First-principles data

| Formula | Space group | Method | Result | experiment |
|---|---|---|---|---|
| Li2SrGeTe4 | I-42m | HSE06 | theoretical smallest valence-to-conduction band separation at the same k-point 0.81 eV; theoretical E_g (with SOC) 0.81 eV | - |
| GaInZn₃O₆ | #160 | HSE06 | theoretical smallest valence-to-conduction band separation at the same k-point 2.80 eV; theoretical E_g (with SOC) 2.79 eV | GaInZn3O6 (amorphous): optical gap 2.95 eV (298 K, nominal target composition, film Zn content differs, Tauc plot) |
| Fe₂SiS₄ | #62 | HSE06 | theoretical smallest valence-to-conduction band separation at the same k-point 2.26 eV | band gap 1.54 eV (direct) |
| AuGdTe₂ | #113 | HSE06 | theoretical smallest valence-to-conduction band separation at the same k-point 0.87 eV; theoretical E_g (with SOC) 0.70 eV | - |
| ULi₄O₅ | #87 | HSE06 | theoretical smallest valence-to-conduction band separation at the same k-point 4.11 eV | - |
| SnCu₂Tl₂Te₄ | #42 | HSE06 | theoretical smallest valence-to-conduction band separation at the same k-point 0.94 eV | - |
| MgCdS2 | P-4m2 | r2SCAN | theoretical smallest valence-to-conduction band separation at the same k-point 2.63 eV | - |
| HgMgSi₂As₄ | #82 | HSE06 | theoretical smallest valence-to-conduction band separation at the same k-point 1.49 eV | - |
| švenekite (CaH₄As₂O₈) | - | HSE06 | theoretical smallest valence-to-conduction band separation at the same k-point 6.17 eV | - |
| ordered Mg₀.₅Hg₀.₅Se | #31 | r2SCANh | theoretical smallest valence-to-conduction band separation at the same k-point 1.40 eV; theoretical E_g (with SOC) 1.34 eV; ρ 5.75 g/cm^3; ΔE vs. competing phases 11 meV per atom | - |
| CdMg₂Se₃ | #36 | r2SCAN+rVV10 | theoretical smallest valence-to-conduction band separation at the same k-point 2.54 eV | - |
| BaGeO3 | P212121 | HSE06 | theoretical smallest valence-to-conduction band separation at the same k-point 5.55 eV | - |
| Ti₂Zn₃O₇ | #36 | r2SCAN | theoretical smallest valence-to-conduction band separation at the same k-point 3.04 eV | - |
| RbHg3Br7 | C2/m | HSE06 | theoretical smallest valence-to-conduction band separation at the same k-point 2.89 eV | - |
| LuNaO₂ | #166 | r2SCANh | theoretical smallest valence-to-conduction band separation at the same k-point 5.39 eV; theoretical E_g (with SOC) 5.29 eV; ρ 7.33 g/cm^3; ΔE vs. competing phases -140 meV per atom | - |
| AcOCl | #129 | HSE06 | theoretical smallest valence-to-conduction band separation at the same k-point 5.82 eV | - |
| InCuSeS | #24 | HSE06 | theoretical smallest valence-to-conduction band separation at the same k-point 0.98 eV; theoretical E_g (with SOC) 0.94 eV | InCuSeS (I-42d): band gap 1.25 eV (powder, diffuse reflectance); InCuSeS (alloy, I-42d): band gap 1.2 eV |
| ScY₂N₃ | #164 | HSE06 | theoretical smallest valence-to-conduction band separation at the same k-point 1.63 eV; theoretical E_g (with SOC) 0.97 eV; ρ 5.45 g/cm^3; ΔE vs. competing phases 52 meV per atom | - |
| Gd₄CaO₇ | #12 | HSE06 | theoretical smallest valence-to-conduction band separation at the same k-point 5.04 eV | - |
| BeCdSn2P4 | I-4 | HSE06 | theoretical smallest valence-to-conduction band separation at the same k-point 1.62 eV | - |
| Nb₂Mg₄O₉ | #165 | HSE06 | theoretical smallest valence-to-conduction band separation at the same k-point 5.28 eV | - |
| AgBTeS | #9 | HSE06 | theoretical smallest valence-to-conduction band separation at the same k-point 1.80 eV; theoretical E_g (with SOC) 1.75 eV | - |
| InGdO₃ | #62 | HSE06 | theoretical smallest valence-to-conduction band separation at the same k-point 4.23 eV; theoretical E_g (with SOC) 4.23 eV | - |
| ZrPbO₄ | #88 | HSEsol | theoretical smallest valence-to-conduction band separation at the same k-point 3.25 eV; ρ 8.56 g/cm^3; ΔE vs. competing phases 46 meV per atom | - |